First-principles data

[DFT (PBEsol)] KNaLi2Te2(110) surface in Pmma, no. 51, film thickness 9.3 Å: surface energy = 0.35 J/m2
[DFT (PBE)] Si2GeSn(11-20) surface in P3m1, no. 156, 8.2 Å thick hydrogen-passivated film: surface energy relative to the bulk and H2 molecules = 0.196 J/m²
[DFT (r2SCAN)] Pt2GeSi in Pmma, no. 51, neutral V_Si, 32 atoms/cell: density of states within about 0.4 eV of the Fermi level = 0.183 states/eV per atom
[RPBE] YTaSi2(010) surface in Pmc21, no. 26, film thickness 10.6 Å (remark: doubtful: it includes the strain energy of another functional's geometry): surface energy = 1.29 J/m2
[DFT (r2SCAN)] Na2HPO4 in P21: lattice constant a = 5.375 Å, lattice constant b = 6.812 Å, lattice constant c = 5.430 Å
[DFT (PBEsol)] MoCo2B4, (001) film, about 12 Å thick: lattice constant a = 3.007 Å, lattice constant b = 3.031 Å, mean distance to the nearest neighbour = 1.922 Å, height between the outermost atoms = 10.58 Å
[DFT (PBE)] MgCd2ZnS4 in P3m1, no. 156 (remark: doubtful: it includes the strain energy of another functional's geometry): energy of formation = -0.85 eV/atom
[MACE-MPA-0 (machine-learned potential)] CaO in I4/mmm, no. 139, neutral V_O, 32-atom supercell at +3% equibiaxial strain parallel to (001), O-rich growth conditions: defect formation energy = 6.33 eV
[DFT (PBE)] HfSn2N4 in P21/m, no. 11: computed band gap = 0.92 eV
[r²SCAN+rVV10] SiGe3 in P-4m2, no. 115, neutral Cu_i, supercell of 32 atoms, under silicon-rich conditions (remark: doubtful: it includes the strain energy of another functional's geometry): defect formation energy = 2.06 eV
[DFT (PBE)] LaCuSb2(100) surface in P4/nmm, no. 129, film thickness 8.8 Å: computed band gap = 0.00 eV; vs measured: bulk LaCuSb2 (P4/nmm): band gap = 0 eV (a metal, no gap)
[DFT (LDA)] MgZnO2 in P3m1, (11-20) surface, 8.2 Å film: ionization energy = 5.94 eV
[r²SCAN+D3(BJ)] W2MoReSe8 in Pmm2, no. 25, As_Se (site 1 of 4), substitution level 1/16: substitution energy = 1.15 eV
[PBE+D3(BJ)] Ga2SeS in P-6m2: bulk modulus = 33 GPa
[DFT (r2SCAN)] epsilon-Cu3Sn(100) surface in Pmmn, no. 59, film thickness 8.5 Å: density of states within about 0.2 eV of the Fermi level = 0.303 states/eV per atom
[DFT (PBE)] Cd3ZnSe4 in P3m1, no. 156, neutral Cd_Zn, 32 atoms/cell: computed widest gap near the Fermi level = 0.578 eV, computed gap between filled and empty levels = 0.578 eV
[DFT (LDA)] WC-type TaC, neutral V_Ta, 36 atoms/cell: density of states within about 0.4 eV of the Fermi level = 0.570 states/eV per atom
[PET-OMat-S (machine-learned potential)] CdSe in Fm-3m, (001) surface, 14.3 Å film: surface energy = 0.23 J/m2
[DFT (r2SCAN)] β-Li5AlO4: computed smallest direct gap = 5.882 eV
[MACE-MPA-0 (machine-learned potential)] Fe2CoNi in Pmmm, no. 47: lowest optical phonon at the zone centre (negative if imaginary) = 109.7 cm⁻¹
[MACE-MPA-0 (machine-learned potential)] Si5GeSn4 in Cm, no. 8: shear modulus (Hill average) = 25.40 GPa, Young's modulus (Hill average) = 66.99 GPa, Poisson's ratio (Hill average) = 0.319, Vickers hardness (empirical estimate) = 3.835 GPa
[DFT (PBEsol)] Na2CdSnTe4(100) surface in I-42m, no. 121, film thickness 12.3 Å: ionization energy = 5.52 eV
[DFT (PBE)] NaAuO2(100) surface in C2/m, no. 12, film thickness 11.9 Å: mean distance to the nearest neighbour = 2.147 Å, distance between the film's outermost nuclei = 9.764 Å, shortest distance between two atoms = 2.050 Å
[HSEsol] In6Te5S, 2D slab (remark: doubtful): ionization energy = 6.11 eV
[mBJ] Mg2SnSiN4 in I-4, no. 82: computed widest gap near the Fermi level = 3.502 eV, computed gap between filled and empty levels = 3.502 eV
[MACE-MPA-0 (machine-learned potential)] CoCuTe4 in P21/c, no. 14 (remark: without LO-TO splitting): top optical phonon = 210 cm-1
[DFT (PBE)] Mg2AlNbO6 in R3, no. 146: mean electronic relative permittivity = 3.974
[LAK] Ta3Nb2C5 in Cm, no. 8: density of states within about 0.4 eV of the Fermi level = 0.700 states/eV per atom
[vdW-DF] HfSnSi2O8 in P1: mean electron mass = 0.98 m_e
[PET-OMat-S (machine-learned potential)] wurtzite ZnSe, neutral Li_i, supercell of 36 atoms, under selenium-rich conditions: defect formation energy = -0.20 eV
[LAK] AlN, 2D slab: ionization energy = 5.52 eV
[DFT (PBE)] EuTe in I4/mmm, no. 139, -2% biaxial strain in the (001) plane (remark: doubtful): density of states within about 0.4 eV of the Fermi level = 0.866 states/eV per atom, spin polarisation near the Fermi level = 82.01 %